First-principles data

Q: What does DFT (PBEsol) give for BaPbHf₂O₆ (space group P4/mmm) (remark: doubtful)?
A: The hole mass (harmonic mean over directions) is 1.516 m_e.

Q: What does r2SCAN meta-GGA give for Al5PAs4 (space group R3m)?
A: The hole mass (harmonic mean over directions) is 0.307 m_e.

Task: estimate the HSE06@PBE result for HfSnO₄ (space group Cmmm) (-2.25% biaxial strain in the (001) plane, other dimensions held).
Answer: calculated smallest direct gap 4.551 eV

Task: estimate the HSE06@PBE result for 2H-AgInO₂ (-3% biaxial strain in the (0001) plane).
Answer: calculated smallest direct gap 2.299 eV
In experiments on unstrained AgInO2 (3-layer polytype, R-3m), the smallest direct gap is 3.0 eV (powder, diffuse reflectance).

Q: What does PW91 give for InBAlAs₃ (space group Cm) (remark: doubtful: it includes the strain energy of another functional's geometry)?
A: The energy of formation is -0.11 eV per atom.

Task: estimate the PET-OMat-S (machine-learned potential) result for FeCo2NiB4 (space group Pm) (+2% biaxial strain in the (010) plane).
Answer: energy relative to the unstrained cell 6.102 meV/atom and mean in-plane stress, positive in tension 6.361 GPa

Task: estimate the DFT (PBEsol) result for Ge₂SeTe (space group Cm) (+1.5% uniaxial strain along [010]).
Answer: volume 24.1 Å³ per atom

Q: What does r2SCAN meta-GGA give for Pt₃PdGeSi₃ (space group Pm) (at 16 GPa)?
A: The density of states within about 0.2 eV of the Fermi level is 0.215 states/eV per atom.

Q: What does DFT (PBEsol) give for Ge₃Si₅ (space group Cmm2) (+0.8% uniaxial strain along [010])?
A: The lowest optical phonon at the zone centre (negative if imaginary) is 84.69 cm⁻¹.

Task: estimate the DFT (PBEsol) result for Si₂CGe (space group P3m1) (at 4 GPa).
Answer: density of states within about 0.2 eV of the Fermi level 0.266 states/eV per atom and mean Fermi velocity 6.240 10⁵ m/s

Q: What does DFT (PBEsol) give for PbZnSe₂ (space group R3̄m) (-2.4% biaxial strain in the (0001) plane) (remark: without LO-TO splitting)?
A: The top optical phonon is 167 cm⁻¹.

Q: What does PET-MAD-S 1.6 (machine-learned potential) give for Pb₃WS₆ (space group Fm3̄m)?
A: The lowest optical phonon at the zone centre (negative if imaginary) is -179.0 cm⁻¹.

Q: What does DFT (PBE) give for WReS₄ (space group P6̄m2)?
A: The net moment is 0.09 μB per atom.

Q: What does r2SCAN meta-GGA give for VAlO₃ (space group Pnma)?
A: The calculated band gap is 0.97 eV.

Q: What does DFT (PBE) give for TaVS5 (space group I4mm)?
A: The volume is 31.9 Å³ per atom.

Q: What does HSE06@PBE give for HfZrGeSiO₈ (space group I4̄) (+0.8% biaxial strain in the (001) plane)?
A: The calculated band gap is 6.03 eV.

Task: estimate the revPBE result for InBi (space group P4/nmm).
Answer: density of states within about 0.4 eV of the Fermi level 0.337 states/eV per atom

Task: estimate the DFT (PBE) result for Fe₂Si₅ (space group P4/mmm) (-3% biaxial strain in the (001) plane).
Answer: strain normal to the (001) plane 1.334 %

Q: What does DFT (PBE) give for YAlO₃ (space group R3̄c)?
A: The density is 5.251 g/cm³, the mean distance to the nearest neighbour is 1.976 Å, the lattice constant a is 5.306 Å, the lattice constant c is 12.75 Å and the mean distance from the Y site to its 6 nearest neighbours is 2.448 Å.
In experiments on YAlO3 (orthorhombic perovskite, Pnma), the density is 5.35 g/cm³.

Q: What does Tersoff (force field) give for 14H-SiC?
A: The volume is 10.4 Å³ per atom.
In the lab, it shows a volume of 10.35 Å³/atom (diffraction).

Q: What does DFT (PBEsol) give for SnWO₅ (space group Cc) (remark: without LO-TO splitting)?
A: The top optical phonon is 974 cm⁻¹.

Q: What does r2SCAN meta-GGA give for Lu₂TaNbO₈ (space group P2)?
A: The lattice constant a is 5.065 Å, the lattice constant b is 5.384 Å, the lattice constant c is 5.254 Å, the density is 8.758 g/cm³, the mean distance to the nearest neighbour is 1.967 Å and the β of the conventional cell is 95.88 °.

Task: estimate the CHGNet 0.3.0 (machine-learned potential) result for Ni2Cu5 (space group C2/m) (+2.4% biaxial strain in the (001) plane).
Answer: volume 11.6 Å³ per atom

Q: What does DFT-LDA give for rocksalt GeC?
A: The density of states within about 0.2 eV of the Fermi level is 0.431 states/eV per atom and the mean Fermi velocity is 6.992 10⁵ m/s.

Q: What does PET-MAD-S 1.6 (machine-learned potential) give for SrPbHfTiO₆ (space group Pmm2) (-1.2% uniaxial strain along [100])?
A: The volume is 13.2 Å³ per atom.

Q: What does MACE-MPA-0 (machine-learned potential) give for LiInSeTe (space group P3m1)?
A: The energy of formation is -0.66 eV per atom.

Task: estimate the DFT (PBE) result for Pb₂HfTiO₆ (space group P4mm).
Answer: hole mass (harmonic mean over directions) 0.513 m_e

Q: What does vdW-DF give for Li3Sn2Bi2 (space group C2/m)?
A: The energy of formation is -0.19 eV per atom.

Q: What does r²SCAN+rVV10 give for SnGeTe₄ (space group P3̄m1)?
A: The energy of formation is -0.03 eV per atom.

Task: estimate the MACE-MPA-0 (machine-learned potential) result for double perovskite MgBa₂TeO₆.
Answer: bulk modulus 104 GPa

Task: estimate the r2SCAN meta-GGA result for WMo₂ (space group P3̄m1).
Answer: density of states within about 0.2 eV of the Fermi level 0.507 states/eV per atom and mean Fermi velocity 7.916 10⁵ m/s

Q: What does WC give for HfTaCSi (space group R3m) (remark: doubtful: it includes the strain energy of another functional's geometry)?
A: The energy of formation is -0.58 eV per atom.